Computed values

Calculations on orthorhombic C$_{10}$H$_{10}$F$_{6}$N$_{2}$Ti (Ibam) with r2SCAN+rVV10 yield a volume per atom of 9 Å³/atom.

Calculations on hexagonal Ti-Ag-Bi compound Ti$_{6}$AgBi$_{2}$ (P-62m) with r2SCAN yield a volume per atom of 19 Å³/atom.

Calculations on tetragonal SrMgIr$_{2}$Si (strontium magnesium iridium silicide) (P4/nmm) with r2SCAN yield a volume per atom of 19 Å³/atom.

With r2SCAN+rVV10, we obtain for triclinic NaCu$_{2}$ThCl$_{8}$ (sodium copper thorium chloride) (P-1) a volume per atom of 26 Å³/atom.

With r2SCAN, we obtain for triclinic V-Ga-Al compound V$_{6}$Ga$_{2}$Al (P-1) a volume per atom of 14 Å³/atom.

With r2SCAN, we obtain for hexagonal Sc$_{5}$Ge$_{3}$S (P6$_{3}$/mcm) a volume per atom of 19 Å³/atom.

Calculations on triclinic Ti$_{2}$Te$_{3}$ (titanium telluride) (P-1) with r2SCAN+rVV10 yield a volume per atom of 25 Å³/atom.

Calculations on rhombohedral Pt-Ag compound Pt$_{3}$Ag (R-3m) with r2SCAN yield a volume per atom of 16 Å³/atom. When Pt3Ag (Pm-3m) is measured, the volume is 14.83 Å³/atom (diffraction).

With r2SCAN, we obtain for orthorhombic La-Pt compound La$_{5}$Pt$_{6}$ (Cmmm) a volume per atom of 25 Å³/atom.

Calculations on Hf2Cr3Si (P63/mmc) with r2SCAN yield a volume per atom of 15 Å³/atom.

Calculations on monoclinic Ba$_{12}$Pd$_{5}$O$_{2}$ (barium palladium oxide) (C2/m) with r2SCAN yield a volume per atom of 37 Å³/atom.

Calculations on orthorhombic CsSr$_{2}$Cl$_{5}$ (cesium strontium chloride) (Immm) with r2SCAN+rVV10 yield a volume per atom of 31 Å³/atom.

Calculations on SrB2Se4 (R-3) with r2SCAN+rVV10 yield a volume per atom of 25 Å³/atom.

With r2SCAN, we obtain for orthorhombic SrB$_{2}$S$_{3}$O$_{13}$ (Pnma) a volume per atom of 12 Å³/atom.

With r2SCAN, we obtain for cubic MnRb2H6 (Fm-3m) a volume per atom of 17 Å³/atom.

With r2SCAN, we obtain for rhombohedral Mn$_{3}$Ti$_{3}$S$_{8}$ (manganese titanium sulfide) (R-3m) a volume per atom of 19 Å³/atom.

With r2SCAN+U, we obtain for orthorhombic VP$_{4}$O$_{12}$ (Pbcn) a volume per atom of 14 Å³/atom.

Calculations on tetragonal AgAuGa$_{2}$S$_{4}$ (silver gold gallium sulfide) (I-4) with r2SCAN yield a volume per atom of 21 Å³/atom.

With r2SCAN, we obtain for monoclinic ordered Ta$_{0.5}$Nb$_{0.5}$ON (C2/m) a volume per atom of 14 Å³/atom.

With r2SCAN, we obtain for monoclinic La-Ir-In compound La$_{3}$Ir$_{2}$In$_{3}$ (C2/m) a volume per atom of 26 Å³/atom.

Calculations on tetragonal Ca$_{2}$Ni$_{4}$InSb$_{3}$ (calcium nickel indium antimonide) (P-4m2) with r2SCAN yield a volume per atom of 19 Å³/atom.

Calculations on monoclinic YTiO$_{3}$ (yttrium titanium oxide) (Cc) with r2SCAN+U yield a volume per atom of 13 Å³/atom. As measured, YTiO3 (Pnma) has a volume of 11.55 Å³/atom (293 K, diffraction).

With r2SCAN, we obtain for Ti2Ta2Co (I4/mmm) a volume per atom of 16 Å³/atom.

With r2SCAN, we obtain for monoclinic Ag-Zn-Ga compound Ag$_{5}$Zn$_{4}$Ga$_{2}$ (C2/m) a volume per atom of 16 Å³/atom.